copper zinc tin sulphide (Ama2) by PBEsol => E_form -0.5 eV per atom [expt.: Cu2ZnSnS4 (I-4): formation enthalpy = -467.6 kJ/mol, or -0.6058 eV/atom]